Computed values

We ran DFT-PBEsol on zirconium titanate (ZrTiO4) (I-4m2, No. 119) (on the lattice of HfZrO4) and found that its mean NN distance is 2.036 Å and its Ti-site bond length averaged over the 6 nearest neighbours is 2.032 Å.
When rock-salt sodium fluoride (Fm-3m, No. 225) (+4.5% shear strain between [001] and [110]) is calculated with PBE+D3, the E_strain is 1.925 meV per atom and the σ_shear is 1.101 GPa.
When MgCdSe2 (P3m1) is calculated with r2SCAN0, the theoretical bandgap is 3.4 eV.
When ZnMgO2 (P3m1, No. 156) is calculated with DFT-PBE (remark: without LO-TO splitting), the ω_max(Γ) is 516 cm-1.
When cinnabar (mercury sulfide) is calculated with PET-OMat-S (machine-learned potential), the volume per atom is 28 Å^3/atom. In experiments on it, the volume is 23.55 Å³/atom (diffraction).
We ran GFN1-xTB (tight binding) on NbW3S5Se3 (P3m1, No. 156) and found that its density of states N(E) averaged over approximately EF ± 0.4 eV is 0.331 states/eV per atom.
We ran DFT-PBEsol on Cd6S3SeTe2 (Pmm2, No. 25) and found that its effective mass of electrons is 0.06 m_e.
When PtNiGeSi (P21/m) (on the lattice of PtPdGeSi) is calculated with DFT-r2SCAN, the density of states N(E) averaged over approximately EF ± 0.2 eV is 0.368 states/eV per atom.